First-principles data

Crystal  Space group  Case  lab value  Functional  Mean atomic volume [Å^3/atom]
Mo₄Ti₅  P3̄m1  biaxial ε_∥ = -1.2%, (101̄0) plane  -  HSE  16
AlGaInSe₃  Cm  -  -  PET-OMat-S+D3(BJ) (machine-learned potential)  26
HfBaAs₂O₈  P3̄m1  -  -  SCAN  16
Cd3Hg2Zn3S8  P3m1  -0.5% uniaxial strain along [0001]  -  Stillinger-Weber (force field)  23
C7H8O2Te  P-1  at 2 GPa  -  rVV10  10
Co₅Cu  C2/m  -  -  DFT-LDA  10
GaW₃C₂  P6₃/mmc  external pressure of 4 GPa  -  OFR2  12
CdPb₃Se₄  Amm2  -  -  rev-vdW-DF2  28
kesterite-type ZnCu₂GeTe₄  -  ε_[001] = +1%, uniaxial  -  PET-OMAD-S (machine-learned potential)  27
Ba2CdSeO6  Fm-3m  -  -  SevenNet-0 (machine-learned potential)  14
L12 NbRu3  Pm-3m  -  -  MACE-MPA-0 (machine-learned potential)  15
Au3TaS3Te  R3m  -  -  GGA-PBEsol  26
AgAlSe2O8  C2/m  at 6 GPa  -  GGA-PBEsol  12
MnTi₄  I4/m  -  -  HSE  16
BiTe₂I₄  P1̄  -  -  PET-OMat-S+D3(BJ) (machine-learned potential)  42
CaPt4Ag  F-43m  -  -  HISS  18
orthorhombic-II HfO₂  -  biaxial ε_∥ = +3%, (001) plane  unstrained HfO2 (P21/c): volume = 11.53 Å³/atom (diffraction)  SevenNet-0 (machine-learned potential)  11
Zr₃GeO₈  I4̄2m  -  volume = 10.91 Å³/atom (diffraction)  r²SCAN  11
Re₂V₂Se₅Te₃  P3m1  -  -  rev-vdW-DF2  22
Cr₂MoC  Cmcm  ε_[100] = +1.5%, uniaxial  -  GGA-PBEsol  10
Sc₃MgO  Cmmm  -  -  BEEF-vdW  18
NiAg2CuSn2  Immm  -  -  r²SCAN  18
MnCo5Ga2  I4/mmm  -  -  PET-OMat-S (machine-learned potential)  12
Hf₅Si₂N₃  R3̄m  -  -  r²SCAN  14
W2N3  P63/mmc  +3.6% uniaxial strain along [0001]  -  HSE06+D3(BJ)  11
LaBaN  P4/nmm  -  -  GGA-PBEsol  30
Al₆Fe₅  Immm  biaxial ε_∥ = -1%, (010) plane  -  GGA-PBEsol  13
B8 BaO  -  biaxial ε_∥ = -3%, (101̄0) plane  -  rigid-ion Morse (force field)  20
Ru₄WTi₅  P4/mmm  -  -  PET-OMat-S (machine-learned potential)  15
Al₂Ga₃As₅  I4̄m2  -  -  GFN1-xTB (tight binding)  23
Si₇Ge₂Sn₅  R3m  external pressure of 3 GPa  -  GFN1-xTB (tight binding)  25
In₃ScS₆  R32  R32 ordering, 38% unlike pairs  -  PET-MAD-S 1.6 (machine-learned potential)  22